Simulation summary

Formula & Symmetry & Theory & Volume [Å^3/atom] & experiment \\
\hline
Nb$_2$WC$_2$ & R3m & optB88-vdW & 13 & - \\
SrAu5 & F-43m & optB88-vdW & 21 & SrAu5 (P6/mmm): volume 21.10 Å³/atom (diffraction) \\
Sn4S5Se3 & Pm & r2SCAN+D3(BJ)-ATM+SOC & 25 & - \\
VMo2N3 & R32 & DFT (LDA) & 9 & - \\